DFT-PBEsol run on rhombohedral LiHNb2O6 [R3] finished: lowest optical phonon at the zone centre (negative if imaginary) = -1419 cm⁻¹, mean electronic relative permittivity = 6.283, long-wavelength refractive index (mean over directions) = 2.506, birefringence (extraordinary less ordinary index) = -0.100
PET-OMAD-S (machine-learned potential) run on SnCd4SeTe4 [R3m] finished: formation energy = -0.3 eV per atom
PET-OMAD-S (machine-learned potential) run on CsNiCl3-type CsCdBr3, +1% strain along [0001], no Poisson relaxation finished: energy relative to the unstrained cell = 0.303 meV/atom, uniaxial stress, positive in tension = 0.293 GPa
DFT-r2SCAN run on PbBiGaTe4 [I-4m2], on the lattice of PbBiSbTe4 finished: calculated band gap = 0.0 eV
rev-vdW-DF2 run on Pb2OS [P-4m2] (remark: without LO-TO splitting) finished: highest zone-center phonon frequency = 236 cm⁻¹
rVV10 run on tetragonal ordered Mg0.5Cd0.5PbO2 [I4mm], -0.8% isotropic strain within the (001) plane finished: volume = 18 Å³ per atom
PBE+U run on triclinic LiNiI3O9 [P-1] finished: lattice constant a = 7.554 Å, lattice constant b = 7.761 Å, lattice constant c = 8.159 Å
DFT-PBEsol run on hexagonal VAl [P-6m2] finished: density of states within about 0.2 eV of the Fermi level = 0.714 states/eV per atom, mean Fermi velocity = 3.562 10⁵ m/s
DFT-r2SCAN run on Bi2GaSbTe6, 2D form, with the lattice vectors of Bi2InSbTe6 finished: hole mass (harmonic mean over directions) = 0.760 m_e
DFT (LDA) run on Tl3VSe4 [I-43m], -4.5% biaxial strain in the (001) plane finished: volume = 26 Å³ per atom
DFT-PBE run on Zn4HgTe5 [Imm2] finished: hole mass (harmonic mean over directions) = 0.134 m_e, shear modulus (Hill average) = 20.12 GPa, Young's modulus (Hill average) = 52.01 GPa, Poisson's ratio (Hill average) = 0.293, longitudinal speed of sound in a polycrystal = 3.404 km/s
PET-OMat-S (machine-learned potential) run on orthorhombic HfTaTi2O8 [Pmmm] finished: lowest optical phonon at the zone centre (negative if imaginary) = -194.1 cm⁻¹
PBE+D3(BJ) run on zinc-blende InP [F-43m], +1.2% shear strain between [110] and [001] finished: energy relative to the unstrained cell = 0.486 meV/atom, shear stress = 0.502 GPa
DFT-PBEsol run on monoclinic Ag5AuSn2 [Pm], with the lattice vectors of Ag5CuSn2 finished: mean distance to the nearest neighbour = 2.881 Å, mean distance from the Au site to its 12 nearest neighbours = 2.913 Å
DFT-PBE run on orthorhombic PbZrO3 [Amm2] finished: volume = 15 Å³ per atom [measured: volume 14.36 Å³/atom (diffraction)]
revPBE run on Na2O [Pn-3m] finished: volume = 22 Å³ per atom [measured: Na2O (Fm-3m): volume 14.25 Å³/atom (diffraction)]